Calculated properties

[r2SCAN] trigonal In5GaP2As4 [P3m1], neutral As on the P site (next to 4 In), supercell size: 36 atoms: avg. 1NN radial relaxation around the defect (+ outward, − inward) = 0.060 Å, largest host-atom relaxation distance = 0.062 Å
[TM] Mo3WPt8 [C2/m]: D(E) averaged from about 0.4 eV below to about 0.4 eV above E_F = 0.579 states/eV per atom
[HSE06] Rb2VCl4Br2 [I4/mmm], Cs substituting for Rb, 1 in 8: net μ_spin per cell = 4 μ_B, highest spin magnetic moment among all atomic sites = 1.006 μ_B
[LDA] Mg2Cd2S3Se [Cmmm], neutral S vacancy (next to 2 Cd and 4 Mg), 32-atom cell, from the pure elements (remark: doubtful: it includes the strain energy of another functional's geometry): E_form = 3.7 eV
[PET-OMat-S (machine-learned potential)] orthorhombic AgSn2Bi [Cmcm]: cell volume per atom = 27 A^3/atom
[r2SCAN+rVV10] cubic Ni2As [Fm-3m], Ag on the Ni site, 1 of 16 replaced: D(E) averaged from about 0.4 eV below to about 0.4 eV above E_F = 0.770 states/eV per atom
[r2SCAN] Hf3Sn2S5Se5 [P3m1], neutral Se vacancy (site 3 of 5), 45-atom cell, from the pure elements (remark: doubtful: it includes the strain energy of another functional's geometry): E_form = 3.7 eV
[r2SCAN+SOC] tetragonal RuRh4Al5 [P4/mmm]: D(E) averaged from about 0.2 eV below to about 0.2 eV above E_F = 0.215 states/eV per atom
[EAM (force field)] monoclinic Fe2Pt2Pd5 [C2/m]: cell volume per atom = 14 A^3/atom
[HSE06] triclinic Hg3Zn4Te7 [P1], B on the Zn site (site 2 of 4), 1 of 8 replaced (remark: doubtful: it includes the strain energy of another functional's geometry): ΔE_sub = 3.8 eV
[LDA] tetragonal Cs2MgCl4 [I4/mmm]: cell volume per atom = 29 A^3/atom; vs observed: Cs2MgCl4 (Pnma): volume = 34.72 Å³/atom (diffraction)
[MS-PBEl] rhombohedral Ba2Sr2Pd2Au [R3m]: D(E) averaged from about 0.4 eV below to about 0.4 eV above E_F = 0.614 states/eV per atom
[SevenNet-0 (machine-learned potential)] rhombohedral LaCuO3 [R-3c]: formation energy per atom = -2.0 eV atom⁻¹
[PBEsol] monoclinic Mg3ZnLa4Sn4 [C2/m] (remark: doubtful: it relaxed to a cell whose proportions differ from the given one's by over 8%): longitudinal sound velocity v_l (polycrystalline) = 4.130 km s⁻¹, v_t (polycrystal) = 2.396 km s⁻¹, elastic Debye temperature θ_D = 263.0 K
[r2SCAN] tetragonal InSn [I4_1/amd], (110)-oriented surface, film 8.6 angstroms in thickness: surface energy γ = 0.4 J/m2
[r2SCAN] hexagonal LuIr3B2 [P6/mmm], Sc on the Lu site, 1 of 6 replaced: ΔE_sub = 0.3 eV
[PBEsol] trigonal SnSi4C5 [P3m1], Ga on the Si site (site 1 of 4), 1 of 16 replaced: ΔE_sub = 1.9 eV
[PBEsol] tetragonal SrRu2GeAs [I4mm]: wavenumber of the lowest-lying optical phonon at the Brillouin zone centre (negative if imaginary) = 121.0 cm^-1
[LDA] tetragonal NaLi2AgI4 [I-42m] (remark: doubtful: it includes the strain energy of another functional's geometry): formation energy per atom = -1.3 eV atom⁻¹
[HSE06] trigonal K2Pb2AsSb [P3m1], neutral Sb monovacancy, supercell size: 24 atoms (remark: doubtful: the moment doesn't fit the electron count, so bands are partly filled on this k-mesh): net μ_spin per cell = 0.502 μ_B, highest spin magnetic moment among all atomic sites = 0.040 μ_B
[PET-OMat-S (machine-learned potential)] VNi2Ga [I4/mmm] (remark: doubtful: it relaxed to a cell whose proportions differ from the given one's by over 8%): cell volume per atom = 12 A^3/atom; vs observed: VNi2Ga (Fm-3m): volume = 12.23 Å³/atom (diffraction)
[HSE06] Ag2GeSbS4 [Pmn21], (010) surface, 12.0 Å film: calculated bandgap = 0.0 eV
[PBEsol] tetragonal TiMnCu4Ga2 [P4/mmm], Hf on the Ti site, 1 of 4 replaced: D(E) averaged from about 0.4 eV below to about 0.4 eV above E_F = 0.372 states/eV per atom, spin polarisation near the Fermi level = 5.93 %, net μ_spin per cell = 14.89 μ_B, highest spin magnetic moment among all atomic sites = 3.507 μ_B
[PBEsol] RhSn2 [I4/mcm], Ag substituting for Rh, 1 in 8 (remark: doubtful): ΔE_sub = 1.4 eV
[PBEsol] fcc Tm: D(E) averaged from about 0.2 eV below to about 0.2 eV above E_F = 10.21 states/eV per atom, mean carrier speed at the Fermi energy = 0.440 10⁵ m/s, spin polarisation near the Fermi level = -91.90 %, highest spin magnetic moment among all atomic sites = 1.121 μ_B; vs observed: Tm (hexagonal, P63/mmc): ordered moment = 7 μB (for Tm, neutron diffraction)
[PBEsol] trigonal MgHgTe2 [P3m1]: elastic Debye temperature θ_D = 148.5 K
[r2SCAN+D3(BJ)] 2H-TaSe2 [P63/mmc], Mg substituting for Ta, 1 in 8 (remark: doubtful: the cells may differ in a second way, such as a distortion that only some of them made, so their differences needn't come from the stated change): ΔE_sub = 1.4 eV
[optB88-vdW] rhombohedral TaWS2Se2 [R3m], Te on the Se site (next to 3 W), 1 of 8 replaced (remark: doubtful: it includes the strain energy of another functional's geometry): ΔE_sub = 0.8 eV
[GAM] HgZn2STe2 [P3m1], Ga substituting for Zn (next to 4 Te), 1 in 8 (remark: doubtful): calculated highest occupied to lowest unoccupied eigenvalue gap = 0.000 eV
[r2SCAN+D3(BJ)] monoclinic TiMo2S3Se3 [Cm]: calculated bandgap = 0.2 eV
[HISS] orthorhombic MgCd3Ga5 [Fmm2]: cell volume per atom = 20 A^3/atom
[OFR2] tetragonal PbSe2 [I4/mcm], Cl on the Se site, 1 of 16 replaced (remark: doubtful: it includes the strain energy of another functional's geometry): ΔE_sub = -0.4 eV